Calculated properties

1. Ca₂VN₃ [C2/c]: B3LYP theoretical band gap 3.19 eV
2. HAsTe₃ [R-3], under an applied pressure of 0.5 GPa: PBE+D3(BJ) volume 22.4 Å³ per atom
3. Al₄AsPSb₂ [Pm], under an applied pressure of 3 GPa: HSE06@PBE theoretical smallest direct gap 1.288 eV
4. Au5PdSn6 [P-3m1]: PBEsol formation energy -0.27 eV per atom
5. GaAl₃N₄ [Cm], biaxially strained by -0.5% in the (001) plane: HSE06@PBE theoretical band gap 4.91 eV [experimental value: Al0.75Ga0.25N (alloy, wurtzite, P63mc): band gap = 5.25 eV (film, 300 K, deep-UV photoluminescence)]
6. α-cobalt metal, biaxially strained by +0.8% in the (0001) plane: PET-OMat-S (machine-learned potential) volume 10.9 Å³ per atom [experimental value: unstrained Co (P63/mmc): volume = 11.07 Å³/atom (diffraction)]
7. Pt4GeSi3 [R3m]: MACE-MPA-0 (machine-learned potential) (remark: without LO-TO splitting) highest zone-center phonon frequency 303 cm⁻¹
8. MgZnO₂ [Pmc2₁], under +1.5% shear between [001] and [100]: vdW-DF theoretical smallest direct gap 2.198 eV [experimental value: MgZnO2 (alloy, P63mc): band gap = 4.5 eV (film)]
9. CoCuSn₂ [P-3m1], biaxially strained by -1% in the (11-20) plane: r2SCAN strain normal to the (11-20) plane 1.103 %
10. KCaCO3F [P-6m2]: PBEsol volume 14.1 Å³ per atom [experimental value: volume = 14.32 Å³/atom (293 K, diffraction)]
11. Al₂AsSb [R3m], under uniaxial strain of -1% in the [11-20] direction: PBE0 theoretical smallest direct gap 1.714 eV
12. CsCl-type lithium auride, biaxially strained by +1% in the (111) plane: AM05 density of states within about 0.2 eV of the Fermi level 0.241 states/eV per atom, mean Fermi velocity 11.31 10⁵ m/s, energy relative to the unstrained cell 1.677 meV/atom, mean in-plane stress, positive in tension 1.629 GPa
13. Hg₂SeTe [P3m1], under uniaxial strain of -1.2% in the [11-20] direction: LDA energy relative to the unstrained cell 0.509 meV/atom, uniaxial stress, positive in tension -0.457 GPa
14. GeS₂ (germanium disulphide) [P4₂/nmc], biaxially strained by -4.5% in the (001) plane, cell otherwise fixed: HSE06@PBE theoretical band gap 2.43 eV [experimental value: unstrained GeS2 (amorphous): optical gap = 3.2 eV (298 K, approximate)]
15. Pd₂CoNiGe₂ [P-6m2]: PET-OMat-S (machine-learned potential) shear modulus (Hill average) 55.76 GPa, Young's modulus (Hill average) 150.8 GPa, elastic constant C11 274.2 GPa, elastic constant C12 152.8 GPa, elastic constant C13 122.1 GPa, elastic constant C33 209.4 GPa
16. CuFeMo₂O₈ [C2/c]: PBE+U largest spin moment on one atom 4.290 μB
17. rutile tin(IV) oxide [P4₂/mnm], under an applied pressure of 8 GPa: BLYP+D3 volume 12.5 Å³ per atom [experimental value: SnO2 (P42/mnm) at ambient pressure: volume = 11.92 Å³/atom (diffraction)]
18. GeBi₂Te₄, 2D form: rev-vdW-DF2 (remark: doubtful) electron affinity 4.52 eV
19. AgTaO₃ (silver tantalate) [R-3c], under uniaxial strain of -1.5% in the [0001] direction: LDA hole mass (harmonic mean over directions) 1.937 m_e, energy relative to the unstrained cell 1.422 meV/atom, uniaxial stress, positive in tension -2.562 GPa
20. cubic gallium(III) antimonide, biaxially strained by -1% in the (001) plane: SevenNet-l3i5 (machine-learned potential) energy relative to the unstrained cell 0.834 meV/atom, mean in-plane stress, positive in tension -0.460 GPa
21. GdCo₆Ge₆ [Cmcm]: PBE+U theoretical gap between filled and empty bands at the mesh's k-points, which can be wider than the band gap (0 if under 0.1 eV) 0.00 eV
22. AgAl [P-6m2], biaxially strained by +0.8% in the (0001) plane: PET-MAD-S 1.6 (machine-learned potential) volume 16.7 Å³ per atom [experimental value: unstrained AgAl (R-3m): volume = 17.18 Å³/atom (diffraction)]
23. GaAlAs₂ [Pmc2₁]: PBE (remark: doubtful: it includes the strain energy of another functional's geometry) energy relative to the Cm order 0.545 meV/atom
24. Si₂CGe [Pmn2₁], biaxially strained by +0.75% in the (001) plane: PBEsol density of states within about 0.2 eV of the Fermi level 0.131 states/eV per atom, energy relative to the unstrained cell 0.990 meV/atom, mean in-plane stress, positive in tension 1.581 GPa